Calculated properties

When ordered Sn$_{0.5}$Ge$_{0.5}$ in Pmma is calculated with rVV10 (remark: doubtful), the density of states within about 0.2 eV of the Fermi level is 0.146 states/eV per atom.
When a (001) thin film of RhCo (approximately 8 Å in thickness, {10-11}-oriented in the parent hexagonal frame, ruthenium in place of the outermost cobalt) is calculated with DFT-LDA, the work function is 5.27 eV.
When a 2D sheet of ordered BiSbSe$_{1.5}$Te$_{1.5}$ in Cm (1-layer) is calculated with PBE+D3(BJ), the computed band gap is 0.78 eV.
When the (0001) surface of C40 TaGe$_{2}$ (11.2 Å slab) is calculated with r2SCAN+rVV10 (remark: doubtful: it includes the strain energy of another functional's geometry), the surface energy is 2.11 J/m2.
We ran AM05 on Li$_{2}$GeSe$_{3}$ in Cc and found that its hole mass (harmonic mean over directions) is 0.577 m_e.
We ran DFT-LDA on a 2D sheet of CdCl2-type MnCl$_{2}$ (1-layer) (remark: not the ground state) and found that its largest spin moment on one atom is 4.325 μB.
When the (010) surface of HfSnO$_{4}$ in Cmmm (6.9 Å slab) is calculated with r2SCAN+rVV10, the ionization potential is 7.91 eV.
We ran r2SCAN meta-GGA on Na$_{4}$Cu$_{2}$Ti$_{2}$S$_{7}$Cl in P3m1 (long dopant–dopant distance) (remark: doubtful) and found that its density of states within about 0.4 eV of the Fermi level is 0.311 states/eV per atom.
When a sheet of BN in P-6m2 (3 layers) is calculated with rev-vdW-DF2, the ionization potential is 5.95 eV.
When neutral V$_{Ti}$ in a sheet of SnMgTiTe$_{4}$ (28 atoms/cell) is calculated with WC (remark: doubtful), the work function is 5.05 eV.
When ordered Sn$_{0.25}$Ge$_{0.75}$ in Cc is calculated with r2SCAN meta-GGA, the mean distance from Sn to its 4 nearest neighbours is 2.685 Å and the mean distance from Ge to its 4 nearest neighbours is 2.557 Å.
When a 2D sheet of Sb$_{2}$SeTe$_{2}$ in R3m (1-layer) is calculated with r2SCAN+rVV10 (remark: doubtful), the electron affinity is 4.69 eV.
When the (010) surface of Pb$_{3}$HgSeTe$_{3}$ in Amm2 (18.2 Å slab) is calculated with DFT (PBEsol), the electron affinity is 4.16 eV.
We ran r2SCAN+rVV10 on the (100) surface of CoPtGe$_{2}$ in Pmn2$_{1}$ (3.6 Å slab) and found that its work function is 4.90 eV.
When a 2D sheet of GeS is calculated with LAK, the electron affinity is 3.12 eV.
We ran r2SCAN meta-GGA on the (110) surface of TiMoSi4 in F222 (6.1 Å film) and found that its work function is 4.30 eV.
When the (10-10) surface of hcp Pd in P63/mmc (14.1 Å film) is calculated with DFT (PBEsol), the density of states within about 0.4 eV of the Fermi level is 1.872 states/eV per atom.
When a vanadium-on-W substitution in WGeSi in I4mm (x_V = 11.1%) is calculated with DFT (PBE), the density of states within about 0.4 eV of the Fermi level is 0.232 states/eV per atom.
We ran DFT (PBE) on AuCuSn2 in Imm2 and found that its volume is 22.0 Å³/atom.
When ordered Hg$_{0.5}$Zn$_{0.5}$Se$_{0.5}$Te$_{0.5}$ in R3m is calculated with r2SCAN meta-GGA (remark: doubtful: it includes the strain energy of another functional's geometry), the formation energy is -0.41 eV/atom.
We ran DFT-LDA on the (010) surface of Ti$_{2}$HfCN$_{2}$ in Imm2 (4.3 Å slab) and found that its density of states within about 0.2 eV of the Fermi level is 0.498 states/eV per atom.
We ran DFT-LDA on a 2D sheet of WS$_{2}$ in P6$_{3}$/mmc (1-layer) and found that its cleavage energy is 0.20 J/m2.
When Ga$_{Si}$ (6-fold site) in HfTiCSi in Pm (1 in every 8 substituted) is calculated with r2SCAN+SOC, the density of states within about 0.4 eV of the Fermi level is 0.393 states/eV per atom.
As measured, GaSe (P63mc) has a band gap of 2.3 eV (film, 3 layers, 77 K, scanning tunnelling spectroscopy). We ran PBE+D3(BJ) on a sheet of δ-GaSe in P63mc (1 layer) and found that its computed band gap is 2.05 eV.
We ran SevenNet-l3i5 (machine-learned potential) on neutral O$_{i}$ in 2H-Ge (vs. pure elements, 36 atoms/cell) and found that its formation energy is -1.10 eV.
We ran DFT-LDA on the (110) surface of TiAu4 in I4/m (4.5 Å film) and found that its work function is 5.10 eV.
When Sn$_{2}$SiGe$_{3}$ in Cmc2$_{1}$ is calculated with PET-MAD-S 1.6 (machine-learned potential), the formation energy is 0.04 eV/atom.
As measured, Co (Fm-3m) has a mean surface energy of 2.282 J/m² (high temperature, near melting point). We ran MEAM (force field) on the (111) surface of Co in Fm$\bar{3}$m (12.0 Å slab) and found that its surface energy is 1.92 J/m2.
In experiments on WSi2 (hexagonal, P6222), the band gap is 0.4 eV (film, resistivity vs temperature). When the (101) surface of tetragonal WSi2 in I4/mmm (11.9 Å film) is calculated with DFT (PBEsol), the computed band gap is 0.00 eV.
In experiments on PbSe (Fm-3m), the electron affinity is 4.2 eV. When a 2D sheet of PbSe in Cmcm (4-layer-thick film) is calculated with DFT-LDA, the electron affinity is 3.93 eV.
When the (010) surface of SnS in Pnma (4.0 Å slab) is calculated with DFT-LDA, the surface energy is 0.50 J/m2.
When CSi$_{3}$ in Fmm2 is calculated with GFN1-xTB (tight binding), the density of states within about 0.4 eV of the Fermi level is 0.059 states/eV per atom.